DFT results

* SrCu2HfO4 (space group P2/c): r2SCAN ρ 6.17 g/cm^3, energy relative to competing phases 103 meV atom⁻¹, cohesive energy 5.79 eV atom⁻¹
* V4Mo3Tc (space group Pmmm), (120)-oriented surface: r2SCAN electron work function 4.3 eV
* LiZn6Mo16TcO56 (space group P1): HSE06 calculated electronic band gap 2.5 eV
* Co3(PO4)2 (space group Cmce): HSE06 formation energy per atom -2.0 eV atom⁻¹
* beta-BBO, (01-12)-oriented surface: r2SCAN+rVV10 surface formation energy 0.6 J m-2
* Ti3Te2O12 (space group P312): r2SCAN formation energy per atom -2.1 eV atom⁻¹
* Bi14Mg3Ni5As2O48 (space group Cmmm): r2SCAN+U (remark: the magnetic order is undecided) magnetic moment 0.0 μB/atom
* Fe3Al2Si4 (space group Cmcm): HSE06 calculated electronic band gap 0.0 eV
* tellurium trioxide (TeO3) (space group P2_1/m): r2SCAN+rVV10 average volume per atom 12 Å³ per atom [experimental value: TeO3 (R-3c): volume = 11.27 Å³/atom (diffraction)]
* Ti11Ta9Ge6C16Sb2 (space group R-3m): PBEsol ρ 9.07 g/cm^3, energy relative to competing phases 47 meV atom⁻¹, DOS(EF) 0.30 per eV per atom
* CrAl2C2 (space group C2): r2SCAN average volume per atom 11 Å³ per atom
* LiCu7Mo3O16(ClO4) (space group Pm): r2SCANh (remark: the magnetic order is undecided) magnetic moment 0.0 μB/atom
* HfTiSb (space group I4/mmm): r2SCAN ρ 9.58 g/cm^3, energy relative to competing phases -38 meV atom⁻¹, cohesive energy 5.13 eV atom⁻¹, DOS(EF) 0.55 per eV per atom
* Ta2SbO6F3 (space group P-3c1): r2SCAN magnetic moment 0.0 μB/atom
* CsPrTe2 (space group R-3m), (10-14)-oriented surface, against: GaAs: band alignment (HSE06, as a correction to r2SCAN+rVV10) (remark: 4f levels left out) electron injection barrier from GaAs at the most stable face (HSE06) 1.00 eV, HSE06 hole injection barrier from GaAs at the lowest-energy surface -0.54 eV, HSE06 min(CBO, VBO) vs. GaAs -0.54 eV
* NiTiTeO6 (space group P-31c): r2SCAN+U formation energy per atom -1.9 eV atom⁻¹
* Cu2SiO4 (space group I41/amd): r2SCAN+U ρ 5.07 g/cm^3, energy relative to competing phases 52 meV atom⁻¹
* (CO2)(SO2F2) (space group Cmm2), (010)-oriented surface: r2SCAN+rVV10 ionization potential 8.5 eV
* Pd4Al (space group I4/m): r2SCAN magnetic moment 0.0 μB/atom
* Na2PtSe2 (space group Cmc21): DD-RSH-CAM with spin-orbit coupling calculated electronic band gap 2.4 eV
* PdPtB (space group P2_12_12_1), (110)-oriented surface: r2SCAN (remark: on (110), with the saddle 0.59 eV below the gas) energy barrier for dissociating gaseous H2 on the surface (r²SCAN) 0 eV
* Pt2Zr5N4 (space group P-3m1), (01-14)-oriented surface: r2SCAN electron work function 3.1 eV
* Hf2MoSi2 (space group P4/mbm): r2SCAN average volume per atom 17 Å³ per atom
* LiCuAl (space group P-3m1), (0001) surface: r2SCAN surface formation energy 1.2 J m-2
* PtSi (space group I4/mcm): r2SCAN magnetic moment 0.0 μB/atom
* NaLi2Ga2O3(BO3) (space group Cmc2_1): HSE06 calculated electronic band gap 4.2 eV
* TiB4O2N4 (space group P-1): r2SCAN average volume per atom 10 Å³ per atom
* EuCdZn6Ni8(CN)32 (space group I-4): r2SCAN average volume per atom 19 Å³ per atom
* LiF2 (space group Pnnm): HSE06 calculated electronic band gap 4.0 eV
* Dy10TiSi9O34 (space group Cm): HSE06 (remark: 4f levels left out) calculated electronic band gap 4.9 eV
* PoO(TeO3) (space group Pnma): HSE06 smallest HSE06 direct gap between the first and second conduction bands near the band edge (up to 5 eV) 0.00 eV
* CaCu2SiS4 (space group I-42m): r2SCAN+rVV10 magnetic moment 0.0 μB/atom